First-principles data

Q: What does SevenNet-0 (machine-learned potential) give for Si5Ge3Sn2 (Cm) (-0.75% uniaxial strain along [001])?
A: The volume is 24 Å³/atom.

Task: estimate the LDA result for MnCa2I6 (P-31m) (at 2 GPa).
Answer: volume 32 Å³/atom

Q: What does PBEsol give for BiSn2Ag12Sb (I4/mmm)?
A: The volume is 19 Å³/atom.

Task: estimate the PET-OMat-S (machine-learned potential) result for Ni2PdPt2Fe2 (C2/m).
Answer: volume 13 Å³/atom

Q: What does PET-OMAD-S (machine-learned potential) give for In2ScGaN4 (I-4m2)?
A: The volume is 12 Å³/atom.

Q: What does HSE06 give for La6As3PSe2 (C2/m)?
A: The volume is 29 Å³/atom.

Q: What does HSE06 give for Sc4Sb2AsP (P-3m1)?
A: The volume is 22 Å³/atom.

Q: What does PET-OMAD-S+D3(BJ) (machine-learned potential) give for delafossite InAgO2 (-2% biaxial strain in the (11-20) plane)?
A: The volume is 14 Å³/atom.
As measured, unstrained InAgO2 (R-3m) has a volume of 14.63 Å³/atom (diffraction).

Q: What does HSE06+D3 give for GaInN2 (P-3m1)?
A: The volume is 13 Å³/atom.

Q: What does r²SCAN give for In3GaAsSb3 (R3m)?
A: The volume is 32 Å³/atom.

Q: What does HSE06 give for Sn4CuPd2Ni (C2/m) (+2.4% uniaxial strain along [001])?
A: The volume is 19 Å³/atom.

Task: estimate the HISS result for Ga2Ni2Sr (Fddd).
Answer: volume 19 Å³/atom

Task: estimate the PET-OMAD-S+D3(BJ) (machine-learned potential) result for ZnCdS2 (P3m1).
Answer: volume 21 Å³/atom

Q: What does r²SCAN give for InNbTiC (P-3m1)?
A: The volume is 15 Å³/atom.

Task: estimate the PBEsol result for CrAgTe2 (Cm) (remark: not the ground state).
Answer: volume 25 Å³/atom

Task: estimate the HSE06 result for Ir2Tl5 (C2/c).
Answer: volume 23 Å³/atom